When trigonal GaB$_{2}$N$_{2}$P (No. 156) (under 4 GPa pressure) is calculated with GLLB-SC, the calculated smallest direct gap is 1.136 eV. We ran HSE06@PBE on tetragonal ordered In$_{0.5}$Al$_{0.5}$P (No. 115) (uniaxial [001] strain of +1.6%) and found that its calculated smallest direct gap is 2.475 eV. Measurements on In0.5Al0.5P (alloy, F-43m) find a smallest direct gap of 2.69 eV (film, 5 K). When Sc2Se3 (Pnma) (-1% biaxial strain in the (100) plane) is calculated with PBE0, the calculated smallest direct gap is 1.698 eV. As measured, unstrained Sc2Se3 (Fddd) has a band gap of 2.13 eV. When rhombohedral ScInO$_{3}$ (No. 155) ((0001)-plane biaxial strain: -1%) is calculated with PW91, the calculated smallest direct gap is 3.300 eV. When rock-salt CsCl (Fm-3m) (at 2 GPa) is calculated with GW (G0W0 from PBE), the calculated smallest direct gap is 7.741 eV. In experiments on CsCl (Pm-3m) at ambient pressure, the band gap is 8.4 eV (approximate, exciton absorption not clearly separated, optical absorption). We ran PBEsol on orthorhombic PbSnO$_{3}$ (lead metastannate) (No. 38) and found that its calculated smallest direct gap is 1.746 eV. Experimentally, PbSnO3 (Fd-3m) has a band gap of 2.8 eV (powder, UV-vis diffuse reflectance). When orthorhombic SrPbAsI (No. 25) is calculated with PBE (remark: doubtful: the gap is so narrow that the bands may be crossed or inverted), the calculated smallest direct gap is 1.067 eV. We ran B3LYP on RbPbI3 (Pnma) and found that its calculated smallest direct gap is 3.572 eV. We ran PBE on Sc2InGaN4 (Cmmm) and found that its calculated smallest direct gap is 0.465 eV. We ran r2SCAN+D4 on trigonal tellurium ((0001)-plane biaxial strain: -1%) and found that its calculated smallest direct gap is 0.270 eV. As measured, unstrained Te (P3121) has a band gap of 0.33 eV (0 K). We ran PW91 on trigonal Li$_{2}$SbOF$_{5}$ (No. 144) ((0001) biaxial strain, ε$_{∥}$ = +1.6%, ε$_{⊥}$ = 0) and found that its calculated smallest direct gap is 2.440 eV. When trigonal ordered MgSe$_{0.75}$Te$_{0.25}$ (No. 156) (uniaxial [1$\bar{1}$00] strain of -0.8%) is calculated with WC, the calculated smallest direct gap is 1.540 eV. When monoclinic Ga$_{3}$YN$_{4}$ (No. 8) is calculated with HSE06@PBE, the calculated smallest direct gap is 2.584 eV. When tetragonal RbH$_{8}$InN$_{4}$ (No. 85) is calculated with PBEsol, the calculated smallest direct gap is 2.609 eV. We ran PBE on hexagonal ordered Hg$_{0.5}$Zn$_{0.5}$S (No. 186) (under 3 GPa pressure) and found that its calculated smallest direct gap is 0.443 eV. When 4H-SiC (P63mc) is calculated with HSE06, the calculated smallest direct gap is 4.423 eV. Experiment gives SiC (3C, F-43m) a smallest direct gap of 6.0 eV (298 K).